Simulation summary

Compound	Space group	Case	measured	Functional	Remark	Result
Au2ThCs2Te4	No. 12	-	-	r2SCAN	-	CBM effective mass 0.52 m_0
VRh2Pt	P4/mmm	-	-	OFR2	-	enthalpy of formation -0.4 eV atom⁻¹
Hg2TeSe	No. 31	-	-	LDA	doubtful: it relaxed to a cell whose proportions differ from the given one's by over 8%	cell volume per atom 28 Å^3/atom
NiIrLaCa	No. 38	-	-	PBEsol	-	cell volume per atom 22 Å^3/atom
In2Al2P3Sb	R3m	-	-	HSE06	-	cell volume per atom 25 Å^3/atom
AlInN2	P-4m2	+3% uniaxial strain along [100]	-	PET-OMat-S (machine-learned potential)	-	E(ε) − E(0) 7.772 meV/atom; longitudinal stress in uniaxial tension (+) or compression (−) 6.228 GPa
Ni2LiSi	No. 225	-	-	PET-OMat-S (machine-learned potential)	-	enthalpy of formation -0.5 eV atom⁻¹
Nb2P3	P-6m2	-	-	PBEsol	without LO-TO splitting	highest phonon wavenumber at q = 0 (without LO–TO splitting) 534 1/cm
AlNiCuHf	No. 186	-	-	AM05	-	density of states within about 0.2 eV of the Fermi energy 0.567 states/eV per atom
Bi4SeTe5	No. 166	uniaxial strain ε = -0.8% along [1-100]	-	r2SCAN+rVV10	-	theoretical smallest direct gap 0.554 eV
GaCuPdIr	No. 216	-1% (001) biaxial strain	-	r2SCAN	-	ρ 13.39 g cm⁻³; mean NN distance 2.591 angstrom; minimum first-shell coordination distance d_min of Cu 2.591 angstrom; d_max from Cu to its first coordination shell 2.591 angstrom; out-of-plane strain ε_⊥ for the (001) orientation 1.503 %
Ga2PtZr	No. 63	-	-	MACE-MPA-0 (machine-learned potential)	-	enthalpy of formation -0.8 eV atom⁻¹
LiBC4N4	P-43m	-	-	LDA	doubtful: it includes the strain energy of another functional's geometry	enthalpy of formation 0.0 eV atom⁻¹
YIr2Al3	P6/mmm	-	-	LAK	-	theoretical energy band gap 0.0 eV
SrCa2Si	P4/mmm	-	-	HSE12s	-	theoretical energy band gap 0.0 eV
Hg2Cd4STe5	No. 156	-1% (0001) biaxial strain	-	PET-OMAD-S (machine-learned potential)	-	cell volume per atom 32 Å^3/atom
KLaPbSeTe2	No. 63	-	-	MACE-MPA-0 (machine-learned potential)	-	bulk modulus K 14 GPa
Na2ThAs2	P-3m1	+2.4% biaxial strain in the (11-20) plane	-	vdW-DF-cx	-	E(ε) − E(0) 7.516 meV/atom; average in-plane normal stress (+ tensile, − compressive) 1.846 GPa
AgV3Hf2	No. 166	-	-	MACE-MPA-0 (machine-learned potential)	-	bulk modulus K 129 GPa
trigonal Se	-	uniaxial strain ε = +3% along [0001]	unstrained Se (hexagonal, P3121): band gap 1.77 eV	LDA	doubtful: it relaxed to a cell whose proportions differ from the given one's by over 8%	theoretical energy band gap 0.0 eV
Al3InAsSb3	No. 6	-	-	HSE06	-	theoretical energy band gap 0.8 eV
MgZn2Nb	No. 123	in the unit cell of NbZn2Al	-	HSE06	-	density of states within about 0.2 eV of the Fermi energy 0.339 states/eV per atom; mean carrier speed at the Fermi energy 5.534 10⁵ m/s
W2Mo2Al3Pt	Cmm2	on the lattice of W2Mo2Ir3Pt	-	HSE06	-	theoretical energy band gap 0.0 eV
MgMoTeO6	P312	-	-	r2SCAN	-	orientationally averaged effective hole mass (harmonic average) 1.312 m_0
Ti2TaSiC4	No. 156	uniaxial strain ε = -1.6% along [0001]	-	LDA	-	density of states within about 0.2 eV of the Fermi energy 0.289 states/eV per atom; E(ε) − E(0) 1.747 meV/atom; longitudinal stress in uniaxial tension (+) or compression (−) -2.852 GPa
RaAl2H6	R3m	-	-	PET-MAD-S 1.6 (machine-learned potential)	-	cell volume per atom 19 Å^3/atom
PbMgLi2Se3S	No. 1	-	-	r2SCAN	-	lowest optical-branch frequency at the BZ center (negative for an imaginary mode) 65.11 1/cm; mean electronic dielectric constant ε_∞ 5.821; mean long-wavelength refractive index 2.413
PdKRb2Cl6	No. 87	-	-	PBEsol	-	cell volume per atom 29 Å^3/atom
cubic perovskite SrFeO3	Pm-3m	+3% biaxial strain in the (110) plane, other dimensions held	unstrained SrFeO3 (cubic perovskite, Pm-3m): highest zone-centre phonon 559 cm⁻¹ (300 K, far-infrared ellipsometry)	PBEsol	without LO-TO splitting	highest phonon wavenumber at q = 0 (without LO–TO splitting) 493 1/cm
Co2EuP2	No. 139	-	-	HSE06	-	density of states within about 0.2 eV of the Fermi energy 0.289 states/eV per atom; DOS spin polarization near E_F 20.21 %; maximum spin magnetic moment on a single atom 6.822 Bohr magnetons
BaAu2SiSe2Te2	C2	-	-	HSE06	-	enthalpy of formation -0.7 eV atom⁻¹
Ga4P3Sb	No. 215	-	-	MACE-MPA-0 (machine-learned potential)	-	cell volume per atom 23 Å^3/atom